Calculations on Ba6Sr2MgCa3 intermetallic (space group Imm2) with PBEsol yield a cell volume per atom of 48.1 Å3/atom.
With r2SCAN, we obtain for iron diboride (FeB2) (space group Pnma) (at 20 GPa) a cell volume per atom of 6.7 Å3/atom. In the lab, FeB2 (P6/mmm) at ambient pressure shows a volume of 8.12 Å³/atom (diffraction).
Calculations on Rb3ClI2 (space group Immm) with r2SCAN+D3(BJ)-ATM yield a cell volume per atom of 44.6 Å3/atom.
With HSE03, we obtain for silver silicide (Ag4Si) (space group Cmmm) a cell volume per atom of 18.2 Å3/atom.
With PET-OMat-S (machine-learned potential), we obtain for scandium titanium niobium germanide (Sc2TiNbGe2) (space group P-4m2) a cell volume per atom of 18.9 Å3/atom.
With PBEsol, we obtain for Zr3Pt3Ge2C (space group I-4m2) a cell volume per atom of 18.2 Å3/atom.
With PBEsol, we obtain for C40 VSi2 (space group P6222) (+1% biaxial strain in the (11-20) plane) a cell volume per atom of 12.6 Å3/atom. Experiment gives unstrained VSi2 (P6422) a volume of 12.82 Å³/atom (diffraction).
With r2SCAN, we obtain for CsClF6 (space group R-3) ((0001) biaxial strain, ε = +0.8%) a cell volume per atom of 17.4 Å3/atom.
With OFR2, we obtain for Hf2N2S (space group P-3m1) (at 8 GPa) a cell volume per atom of 13.4 Å3/atom.
With PBEsol, we obtain for calcium silver copper silicide (CaAgCuSi2) (space group F222) a cell volume per atom of 17.2 Å3/atom.
With PET-MAD-S 1.6 (machine-learned potential), we obtain for strontium silver lead sulfide (SrAg2PbS4) (space group I-42m) (uniaxial strain ε = -0.75% along [100]) a cell volume per atom of 23.7 Å3/atom.
With PET-OMat-S+D3(BJ) (machine-learned potential), we obtain for Zr3S2Se4 (space group R3) (uniaxial strain ε = +1% along [0001]) a cell volume per atom of 23.8 Å3/atom.
Calculations on Ni2PtSe6 (space group R-3) with r2SCAN+D3(BJ) yield a cell volume per atom of 18.8 Å3/atom.
Calculations on zinc thiogallate (ZnGa2S4) (space group P-42m) with MACE-MPA-0 (machine-learned potential) yield a cell volume per atom of 21.6 Å3/atom.
Calculations on La2Pd2GeAs (space group P-6m2) (at 1 GPa) with r2SCAN+D3(BJ)-ATM+SOC yield a cell volume per atom of 22.3 Å3/atom.
Calculations on ordered Cs2Se0.5S2.5 (space group Cm) with PBEsol yield a cell volume per atom of 33.2 Å3/atom.